DFT results

At the SevenNet-0 (machine-learned potential) level, CsKBiF6 (P3m1) (remark: doubtful: the cell and its end members may not have kept one structure) shows an energy of mixing from Cs2BiF6 and K2BiF6 in the P-3m1 structure of 10.21 meV/atom.

At the HSE06 level, CaIr2SiPb (I4mm) shows a volume of 19.7 Å³/atom.

At the PBEsol level, SrCa3Cd2O6 (C2) shows a volume of 13.8 Å³/atom.

According to HSE12, ordered MgS0.5Te0.5 (R3m) (+4.5% (0001) biaxial strain, out-of-plane dimension fixed) has a theoretical band gap of 2.57 eV.

At the PBEsol level, Ti2Pt (I4/mmm) shows an elastic Debye temperature of 368.6 K.

According to SevenNet-0 (machine-learned potential), BaPb3Sb2O (I4mm) has a highest zone-centre vibration of the computed cell of 294.1 cm⁻¹.

At the r2SCAN level, Cu2MnSbS4 (I-42m) shows a net moment of 0.52 μB/atom.

According to PBEsol, magnesium orthosilicate (P-3m1) (ε_[11-20] = +1.2%, uniaxial) has an energy relative to the unstrained cell of 0.609 meV/atom and a uniaxial stress, positive in tension of 1.533 GPa.

At the vdW-DF3-opt1 level, B19 TiPt (Pmma) (ε_[001] = +4.5%, uniaxial) shows a density of states within about 0.2 eV of the Fermi level of 0.981 states/eV per atom, a mean Fermi velocity of 3.373 10⁵ m/s, an energy relative to the unstrained cell of 22.19 meV/atom and a uniaxial stress, positive in tension of 9.883 GPa.

According to HSE06, Pb4CGe3 (P-4m2) (-3% biaxial strain in the (001) plane) has a density of states within about 0.2 eV of the Fermi level of 0.177 states/eV per atom, an energy relative to the unstrained cell of 13.01 meV/atom and a mean in-plane stress, positive in tension of -2.494 GPa.

According to PET-OMat-S (machine-learned potential), Ga4C3 (R-3m) (-0.8% biaxial strain in the (0001) plane) has an energy relative to the unstrained cell of 1.845 meV/atom and a mean in-plane stress, positive in tension of -2.957 GPa.

According to SevenNet-0 (machine-learned potential), 2H-barium nickelate (remark: without LO-TO splitting) has a top optical phonon of 540 cm-1.

According to PBEsol+DMFT, NbPdSi (I4mm) has a largest lasting moment of a d shell in the paramagnet of 0.120 μB, a largest instantaneous moment of a d shell of 1.732 μB and a mass enhancement of the quasiparticles of 1.096.

At the DD-RSH-CAM level, SrAcInO4 (I4mm) shows a theoretical band gap of 5.33 eV.

According to r2SCAN, CdAl2SeTe3 (P1) (ε_[010] = +3%, uniaxial) has an energy relative to the unstrained cell of 2.706 meV/atom and a uniaxial stress, positive in tension of 0.941 GPa.

At the PET-OMAD-S (machine-learned potential) level, ScAl2N3 (I-4m2) (pressurized to 5 GPa) shows a lowest optical phonon at the zone centre (negative if imaginary) of 208.1 cm⁻¹, a mean lattice thermal conductivity at 300 K of 107.2 W/(m K), a lattice thermal conductivity across the c axis at 300 K of 132.6 W/(m K) and a mean lattice thermal conductivity at 300 K with a single isotope of each element of 107.3 W/(m K).

At the r2SCAN level, Rb2TeSOF4 (Cm) shows a volume of 20.2 Å³/atom.

Experiment gives unstrained FeSi (cubic B20, P213) a highest zone-centre phonon of 454 cm⁻¹ (single crystal, 4 K, far-infrared reflectivity). At the PET-MAD-S 1.6 (machine-learned potential) level, CsCl-type iron monosilicide (+1% biaxial strain parallel to (001)) (remark: without LO-TO splitting) shows a top optical phonon of 335 cm-1.

At the r2SCAN level, LaYCN2O2 (P3m1) (remark: doubtful) shows a hole mass (harmonic mean over directions) of 2.117 m_e.

According to MS0, rubidium carbodiimide (C2/m) has an energy of formation of -0.49 eV/atom.

Measurements on unstrained Cs3Sb2Cl9 (orthorhombic beta phase, Pnma) find an optical gap of 2.86 eV (UV-vis absorption). At the DD-r²SCANH level, alpha-cesium antimony chloride (P-3m1) (in the unit cell of Cs3As2Cl9) shows a theoretical smallest direct gap of 3.823 eV.

At the HSE06 level, GeF2 (P212121) shows a theoretical band gap of 5.25 eV.

According to SCAN, Sr2Pb (Fm-3m) has a mean electron mass of 0.11 m_e.

According to r2SCAN, Ti3P4 (Pnma) has a density of 3.903 g/cm³, a mean distance to the nearest neighbour of 2.380 Å, a lattice constant a of 11.15 Å, a lattice constant b of 3.533 Å, a lattice constant c of 11.56 Å and a mean distance from the P site to its first shell of neighbours of 2.458 Å.